First-principles data

Calculations on RbKNa₂MgZn₃P₄ (space group Cm, no. 8) with DFT (r2SCAN) yield a theoretical density of 3.148 g/cm^3, a mean nearest-neighbor separation of 2.703 Å, a lattice parameter a of 8.278 Å, a b of 8.342 Å, a c lattice constant of 8.877 Å and a ∠(a, c) of the conventional cell of 117.6 deg.
Calculations on ScPdGa (space group Cmcm, no. 63) with SevenNet-0 (machine-learned potential) yield a compression modulus of 113 GPa.
With DFT (r2SCAN), we obtain for Ta4Cu (space group Fmmm) a theoretical density of 15.55 g/cm^3, a mean nearest-neighbor separation of 2.717 Å, a lattice parameter a of 3.437 Å, a b of 4.391 Å, a c lattice constant of 22.29 Å and a mean distance d_avg of the 14 nearest atoms from the Cu site of 2.907 Å.
With MS2, we obtain for L12 CrPt₃ (space group Pm-3m, no. 221) ((110) plane strained biaxially by +2.25%) a cell volume per atom of 15 Å^3/atom. Experimentally, unstrained CrPt3 (Pm-3m) has a volume of 14.52 Å³/atom (diffraction).
With DFT (PBEsol), we obtain for La₂YGa (space group P4/mmm, no. 123) a cell volume per atom of 27 Å^3/atom.
With hybrid DFT (HSE06), we obtain for Hf₂ZrPtS₈ (space group C2/m, no. 12) a theoretical energy band gap of 1.3 eV.
With r2SCANh, we obtain for RbTlPb2Cl6 (space group R3) (on the lattice of KTlPb2Cl6) a theoretical direct band gap of 3.884 eV.
Calculations on CsSnGaF₆ (space group P1, no. 1) with DFT (PBEsol) yield an isotropic shear modulus μ (Hill approximation) of 10.07 GPa, a polycrystalline Young's modulus (Hill) of 25.69 GPa, a Poisson's ratio from the Hill-averaged bulk and shear moduli of 0.275, a longitudinal sound speed in the polycrystalline material of 2.722 km s⁻¹ and a polycrystalline transverse sound velocity of 1.516 km s⁻¹.
With r2SCAN+SOC, we obtain for Y2N (space group R-3m) a cell volume per atom of 21 Å^3/atom.
Calculations on ZnGa₂S₄ (space group P-42m, no. 111) with AM05 yield a min. optical phonon freq. at Γ (imag. as negative) of 100.2 cm⁻¹.
Calculations on Ga₂Sb (space group P6₃/mmc, no. 194) (uniaxial strain ε = +2.4% along [0001]) with DFT (PBEsol) (remark: doubtful) yield an energy relative to the unstrained structure of 2.764 meV per atom.
With optPBE-vdW, we obtain for V₂Si (space group I4/mcm, no. 140) a theoretical energy band gap of 0.0 eV.
Calculations on Sc₂CS (space group R-3m, no. 166) (using the Sc₂NS cell parameters) with DFT (LDA) yield a N(E) within ~0.2 eV of EF of 0.091 states/eV per atom.
Calculations on Ga₂AlAs₃ (space group P31m, no. 157) with PET-OMat-S (machine-learned potential) yield a compression modulus of 62 GPa.
Calculations on Ta₂PdAu₃ (space group P4mm, no. 99) with DFT (PBEsol) yield a cell volume per atom of 17 Å^3/atom.
With DFT (r2SCAN), we obtain for AlRuPdIn (space group F-43m, no. 216) a N(E) within ~0.2 eV of EF of 0.401 states/eV per atom and a mean carrier speed at the Fermi energy of 5.076 10⁵ m/s.